Ag6ZnSi in Pmm2 was studied in PBE (remark: without LO-TO splitting), where its highest zone-center phonon frequency equals 233 cm-1.
Experiment gives unstrained CuCl (F-43m) a highest zone-centre phonon of 166 cm⁻¹ (4.2 K, inelastic neutron scattering). Within PBEsol, wurtzite cuprous chloride in P6_3mc (biaxially strained by +3% in the (0001) plane) (remark: without LO-TO splitting) is found to have a highest zone-center phonon frequency of 257 cm-1.
Ru2CoPtAl4 in Cmmm was studied in r2SCAN+rVV10, where its net magnetic moment equals 0.06 μB/atom.
Mg4GeSiO8 in P3m1 (uniaxially strained by -1.6% along [0001]) was studied in PET-MAD-S 1.6 (machine-learned potential), where its energy relative to the unstrained cell equals 2.643 meV/atom and its uniaxial stress, positive in tension equals -4.928 GPa.
Within PBEsol, silver indium diselenide in P4/nmm (biaxially strained by +3% in the (001) plane) is found to have a density of states within about 0.2 eV of the Fermi level of 0.319 states/eV per atom and a mean in-plane stress, positive in tension of 2.466 GPa.
Zr3HfO8 in Amm2 was studied in PBE, where its longest distance from Zr to its first shell of neighbours equals 2.082 Å.
Within PBEsol, CoNi3Ge2Si2 in Pm (biaxially strained by +4.5% in the (001) plane) is found to have a lattice constant a of 5.530 Å, a lattice constant b of 3.405 Å, a lattice constant c of 5.457 Å, a density of 7.053 g/cm³, a mean distance to the nearest neighbour of 2.318 Å and a shortest distance from Co to its first shell of neighbours of 2.251 Å.
Fe2PtNi in Cmmm was studied in PET-OMat-S (machine-learned potential), where its bulk modulus equals 180 GPa.